Simulation summary

WIr3Si4 in C2/m, #12 by DFT-r2SCAN => V/N 14 Å^3/atom
BiSc2AlTe5 in P21/m by r2SCAN+rVV10 => V/N 33 Å^3/atom
BaI2 (barium diiodide) in P-3m1, #164 by DFT-r2SCAN => V/N 55 Å^3/atom; vs expt.: BaI2 (Pnma): volume 42.18 Å³/atom (diffraction)
InMo2N3 in P-6m2, #187 by DFT-r2SCAN => V/N 12 Å^3/atom
BaInAlSi in P-1, #2 by DFT-r2SCAN => V/N 27 Å^3/atom
LaHfNbO5 in R-3m, #166 by DFT-r2SCAN => V/N 14 Å^3/atom
La2NbO4 in P4/n, #85 by DFT-r2SCAN => V/N 17 Å^3/atom
MgMnScO4 in Imma, #74 by r2SCAN+U => V/N 11 Å^3/atom
Mg2CrBi in Pmma, #51 by r2SCAN+rVV10 => V/N 22 Å^3/atom
KCu2Ni2S3 in Pmm2, #25 by DFT-r2SCAN => V/N 17 Å^3/atom
ZnTi5N6 in C2/m, #12 by DFT-r2SCAN => V/N 10 Å^3/atom
La2NbAg in Fm-3m, #225 by DFT-r2SCAN => V/N 28 Å^3/atom